Simulation summary

Q: What does PBEsol give for Ge1 Mn2 Si1 Y1 (space group I4mm, #107)?
A: The DOS within ~0.2 eV of E$_{F}$ is 0.566 states/eV per atom, the spin polarization ratio near the Fermi energy is -17.05 % and the highest spin moment of any atom is 1.790 μB.

Task: estimate the LDA result for Mg1 Se3 Te1 Zn3 (space group Amm2, #38) (+1.5% isotropic strain within the (001) plane).
Answer: calculated band gap 1.1 eV

Task: estimate the HSE06 result for Ag1 Ba1 In2 Zn1 (space group I4mm, #107).
Answer: calculated band gap 0.0 eV

Q: What does DD-RSH-CAM give for SrCaO4 (space group C2)?
A: The calculated band gap is 7.6 eV.

Q: What does r2SCAN give for Ir3 Ni1 (space group Pm-3m, #221)?
A: The avg. Fermi velocity v$_{F}$ is 4.667 10⁵ m/s, the spin polarization ratio near the Fermi energy is -9.43 % and the highest spin moment of any atom is 0.875 μB.

Q: What does HSE06 give for A15 V3Si (space group Pm-3n) (remark: doubtful: the cell's symmetry or starting geometry may have kept it from a lower structure; without LO-TO splitting)?
A: The ω$_{max}$(Γ) is 348 1/cm.

Task: estimate the PET-OMat-S (machine-learned potential) result for Rh1 V8 (space group I4/mmm, #139).
Answer: lowest zone-center optical phonon frequency (negative if imaginary) 142.8 1/cm

Task: estimate the PBEsol result for Al5 Cu1 Ti1 (space group P4/mmm, #123).
Answer: lowest zone-center optical phonon frequency (negative if imaginary) 159.4 1/cm, basal-plane ρ$_{e}$-ph at 300 K 21.47 micro-ohm cm, phonon-limited resistivity along the c axis at 300 K 27.77 micro-ohm cm, total EPC strength λ 0.510 and 300 K electron mean free path 4.910 nm

Task: estimate the r2SCAN result for O1 Zn1 (-0.8% isotropic strain within the (11-20) plane).
Answer: atomic volume 12 Å³ per atom
As measured, unstrained O1 Zn1 (P63mc) has a volume of 11.90 Å³/atom (293 K, diffraction).

Task: estimate the BEEF-vdW result for Al4 Ru5 Ta1 (space group P4/mmm, #123).
Answer: DOS within ~0.2 eV of E$_{F}$ 0.610 states/eV per atom

Task: estimate the PET-OMat-S (machine-learned potential) result for Hg3Zn3SeS3Te2 (space group Cm).
Answer: modulus of rigidity (Hill average) 18.47 GPa, aggregate Young's modulus Y (VRH) 48.97 GPa, frequency of the highest optical mode at Γ in the computed cell 279.9 1/cm, formation energy referenced to the Cm phases of Hg$_{3}$Zn$_{3}$Se$_{4}$Te$_{2}$ and Hg$_{3}$Zn$_{3}$S$_{4}$Te$_{2}$ 0.098 meV per atom, polycrystalline Poisson's ratio ν (Hill average) 0.326 and polycrystalline P-wave velocity 3.379 km s⁻¹

Q: What does r2SCAN give for Sr1 Zn5 (space group P6/mmm, #191)?
A: The atomic volume is 18 Å³ per atom.
When Sr1 Zn5 (Pnma) is measured, the volume is 19.59 Å³/atom (diffraction).

Task: estimate the r2SCAN+rVV10 result for Ge3 Pb1 Si2 (space group Imm2, #44).
Answer: calculated band gap 0.0 eV

Task: estimate the PBEsol result for Cu4 Ni1 Sn1 (space group F-43m, #216).
Answer: atomic volume 13 Å³ per atom

Q: What does r2SCAN give for alpha-Sn (space group Fd-3m) (at 0.5 GPa)?
A: The calculated band gap is 0.0 eV.
Measurements on Sn (α, Fd-3m) at ambient pressure find a band gap of 0.0 eV (0 K).

Q: What does r2SCAN50 give for Al1 As3 Ga3 P1 (space group Pmm2, #25)?
A: The calculated band gap is 4.0 eV.